First-principles data

1. VAu3 [Pm-3m], spins up-up-down-down: DFT-LDA calculated energy band gap 0.00 eV
2. rhombohedral Li2MgZnN2 [No. 160]: DFT-LDA calculated energy band gap 1.50 eV
3. orthorhombic carbon diselenide (CSe2) [No. 60]: HSE06+D3 calculated energy band gap 3.11 eV
4. rhombohedral BiAsSe2Te [No. 166]: DFT-LDA calculated energy band gap 0.48 eV
5. trigonal W2MoSiC4 [No. 156]: HISS calculated energy band gap 0.00 eV
6. 3R-InAgO2, shear strain of +2.25% between the [1-100] and [11-20] directions: HSE06 hybrid DFT calculated energy band gap 1.61 eV; vs lab value: unstrained InAgO2 (α, delafossite, R-3m): band gap = 1.9 eV
7. trigonal NaMnVF6 [No. 149]: EV93 calculated energy band gap 0.57 eV
8. tetragonal Na2MgSiS4 [No. 121], with the lattice vectors of Na2MgGeS4: DFT (PBEsol) calculated energy band gap 2.98 eV
9. trigonal CaCd2P2 [No. 164]: PBE0@PBE calculated energy band gap 2.34 eV; vs lab value: band gap = 1.58 eV (powder, photoluminescence)
10. 1T-platinum disulfide, shear strain of +2.25% between the [1-100] and [0001] directions: DD-PBE0 calculated energy band gap 0.96 eV; vs lab value: unstrained PtS2 (P-3m1): band gap = 0.95 eV (layer-type structure)
11. CsCl-type neptunium monoselenide: r2SCAN meta-GGA calculated energy band gap 0.00 eV
12. triclinic BaSbH [No. 1], +3% (010) biaxial strain, out-of-plane dimension fixed: HSE06 hybrid DFT calculated energy band gap 1.01 eV
13. W2S2SeTe, sheet: evGW0@r2SCAN calculated energy band gap 2.42 eV
14. HgCoC4N4Se4 [I-4]: GW (G0W0 from r2SCAN) calculated energy band gap 3.28 eV
15. orthorhombic Lu2Sc6SbAs7 [No. 44], ε_[010] = -1%, uniaxial: HSE06 hybrid DFT calculated energy band gap 0.00 eV
16. trigonal Ba2Cu6In [No. 164]: HISS calculated energy band gap 0.00 eV
17. trigonal RaP2O6 [No. 162], with the lattice vectors of RaAs2O6: M05 calculated energy band gap 6.21 eV
18. orthorhombic IrTl2PO8 [No. 65]: LAK calculated energy band gap 0.00 eV
19. tetragonal Hf3RuRh2 [No. 123], under an applied pressure of 16 GPa: DFT (PBEsol) calculated energy band gap 0.00 eV
20. orthorhombic iron distannide (FeSn2) [No. 70]: optB88-vdW calculated energy band gap 0.00 eV
21. monoclinic C6H6S6 [No. 14]: rVV10 calculated energy band gap 2.11 eV
22. tetragonal TiPtGe [No. 131]: r2SCAN meta-GGA calculated energy band gap 0.00 eV
23. tetragonal AgAlTiSe4 [No. 82]: HSE06 hybrid DFT calculated energy band gap 2.03 eV
24. ZrTi2C3 [Immm]: r2SCAN meta-GGA calculated energy band gap 0.00 eV
25. orthorhombic Ti5NbRu6 [No. 71]: vdW-DF-cx calculated energy band gap 0.00 eV
26. tetragonal Li4Au3Sb [No. 139]: HSE12s calculated energy band gap 0.00 eV
27. rhombohedral Ag2Cu2Zn [No. 166]: optB88-vdW calculated energy band gap 0.00 eV
28. monoclinic C2H8CdI2N4S2 [No. 14]: DD-RSH-CAM calculated energy band gap 5.63 eV; vs lab value: optical gap = 3.83 eV (ultraviolet cut-off of the transmission spectrum)
29. monoclinic Sn2H2Cl4 [No. 14]: B3PW91 calculated energy band gap 4.70 eV
30. C5H6N2S5 [P-1]: GW (G0W0 from r2SCAN) calculated energy band gap 2.78 eV
31. tetragonal Zn8S3Se4Te [No. 123]: HSEsol calculated energy band gap 0.00 eV
32. monoclinic Gd3SbO3 [No. 12], under an applied pressure of 20 GPa: r2SCAN meta-GGA (remark: not the ground state) calculated energy band gap 0.76 eV